Computed values

D023 hafnium trialuminide (space group I4/mmm)
functional: DFT-PBEsol
V/N: 16.8 Å^3/atom

ordered ZnS0.8Se0.2 (space group I-4m2), (001) biaxial strain, ε = +1.2%
functional: DFT-PBEsol
V/N: 20.0 Å^3/atom

lanthanum yttrium oxide (space group P3m1), under 10 GPa pressure
functional: PET-MAD-S 1.6 (machine-learned potential)
V/N: 13.9 Å^3/atom

silica (space group I-4m2), (100) biaxial strain, ε = -1.5%
functional: DFT-PBEsol
V/N: 20.8 Å^3/atom
expt.: unstrained SiO2 (P3121): volume = 12.62 Å³/atom (diffraction)

AlGaO3 (space group Cm)
functional: SevenNet-l3i5 (machine-learned potential)
V/N: 10.3 Å^3/atom

RuTiSr2O6 (space group P4/mmm), (100) biaxial strain, ε = +1.2%
functional: DFT-PBEsol
remark: doubtful
V/N: 12.0 Å^3/atom

SnRu2Sr3O9 (space group P4/mmm), (110) biaxial strain, ε = -2%
functional: DFT-PBE
V/N: 12.7 Å^3/atom

Al3NiCoRu (space group P4mm)
functional: MACE-MPA-0 (machine-learned potential)
V/N: 12.5 Å^3/atom

tungsten(VI) oxide (space group Pm-3m)
functional: DFT-PBE
V/N: 14.1 Å^3/atom
expt.: WO3 (P21/c): volume = 13.24 Å³/atom (diffraction)

ordered Ge0.5Si0.5O2 (space group P321), under 9 GPa pressure
functional: SCAN
V/N: 14.3 Å^3/atom

Al3P2As (space group P3m1), uniaxial [0001] strain of +0.75%
functional: DFT-PBE
V/N: 21.9 Å^3/atom

TiSi2TaC4 (space group P3m1), (11-20) biaxial strain, ε = +1.6%
functional: PET-OMAD-S (machine-learned potential)
V/N: 12.2 Å^3/atom

NbMoN2 (space group Imm2), +1.5% biaxial strain in the (001) plane
functional: DFT (r2SCAN)
V/N: 10.7 Å^3/atom

Sr2ScNiO5 (space group Ima2)
functional: PBE+U
V/N: 14.4 Å^3/atom

Cr3Mo4TiN8 (space group P3m1), (0001) biaxial strain, ε = -1.5%
functional: MACE-MPA-0 (machine-learned potential)
V/N: 9.2 Å^3/atom

InB4N3As2 (space group Cm)
functional: rev-vdW-DF2
V/N: 13.9 Å^3/atom